First-principles data

[DFT (LDA)] rutile MnO2, neutral manganese vacancy, 24-site supercell: density of states within about 0.4 eV of the Fermi level = 0.482 states/eV per atom, spin polarisation near the Fermi level = -15.78 %, net spin moment of the cell = 3.509 μB, largest spin moment on one atom = 2.422 μB
[DFT (PBEsol)] CsKMnH6 (F-43m), (110) surface, 12.0 Å film: largest spin moment on one atom = 2.963 μB
[DFT (PBEsol)] Ti2W3CN4 (P3m1), neutral tungsten on the titanium site (site 1 of 2), supercell size: 40 atoms, reference: pure elements: formation energy = 1.72 eV
[HSE06@PBE] GeSi2N4 (Cc): calculated widest gap near the Fermi level = 4.823 eV, calculated gap between filled and empty levels = 4.823 eV
[MACE-MPA-0 (machine-learned potential)] Sn2GeSiO8 (P2/m): bulk modulus = 204 GPa
[GFN1-xTB (tight binding)] ordered PbTe0.75Se0.25 (Pm-3m): highest zone-centre vibration of the computed cell = 107.3 cm⁻¹
[DFT (r2SCAN)] CdHgSSe (11-20) (R3m), 4.2 Å thick film: surface energy = 0.24 J/m²
[DFT (PBEsol)] B1 LiCl: calculated band gap = 6.37 eV [measured: band gap 9.4 eV]
[vdW-DF-C09] RuCuAl4 (I422), (100) surface, 8.9 Å film: density of states within about 0.2 eV of the Fermi level = 0.565 states/eV per atom
[DFT (LDA)] WSeTe (P-3m1): calculated smallest direct gap = 1.266 eV
[r²SCAN+rVV10] TaMoS4 (P-6m2), As substituting for S (next to 3 Ta), 25% As: density of states within about 0.4 eV of the Fermi level = 0.275 states/eV per atom
[DFT (PBEsol)] Co2Sb (100) (P4/nmm), 9.3 Å thick film: work function = 4.59 eV
[PBE+D3(BJ)] ZrBr (R-3m), 2D form, 1-layer-thick film: mean distance to the nearest neighbour = 2.768 Å, height between the outermost atoms = 6.131 Å, lattice constant a = 3.491 Å
[DFT (PBE)] ordered Sn0.5Ge0.25Si0.25 (R3m): lattice constant a = 4.310 Å, lattice constant c = 21.63 Å
[PBE+D3(BJ)] MoVS2Te2 (P-6m2), chlorine at the sulfur position, doped with 25% chlorine: lattice constant a = 3.280 Å, lattice constant c = 13.09 Å, mean distance from the doped site to its 3 nearest neighbours = 2.586 Å, change in volume per atom = 1.769 %
[SevenNet-l3i5 (machine-learned potential)] Li4GeO4 (Cmcm), neutral lithium vacancy (site 1 of 2), supercell size: 36 atoms, reference: pure elements: formation energy = 3.67 eV
[DFT (PBE)] Mo6InAs (Pm-3), neutral hydrogen interstitial, supercell size: 32 atoms, reference: pure elements: formation energy = 0.65 eV
[DFT (PBEsol)] Cs2LiGaF6 (P-3m1): formation energy = -2.85 eV per atom
[DFT (PBE)] MgSnBi2 (R3m), (11-20) surface, 4.8 Å film: ionization potential = 4.64 eV
[PW91] ZnCdIn4Se8 (C2): hole mass (harmonic mean over directions) = 0.650 m_e, energy of mixing from CdIn2Se4 and ZnIn2Se4 in the Aem2 structure = 1.388 meV/atom
[DFT (PBE)] 4H-Ge (0001) (P63/mmc), H-passivated thin film, t = 13.1 Å: calculated smallest direct gap = 0.218 eV
[DFT (PBE)] delafossite CuInO2 (R-3m): lattice constant a = 3.347 Å, lattice constant c = 17.48 Å, density = 6.182 g/cm³, mean distance to the nearest neighbour = 1.938 Å, shortest distance between two atoms = 1.849 Å [measured: a = 3.292, c = 17.388 Å (diffraction)]
[PBE0@PBE] ordered Hf0.5Zr0.5O2 (010) (P21/c), 9.8 Å thick film: electron affinity = 2.52 eV
[DFT (PBEsol)] MnP-type PtSi (001), 11.8 Å thick film: density of states within about 0.2 eV of the Fermi level = 0.280 states/eV per atom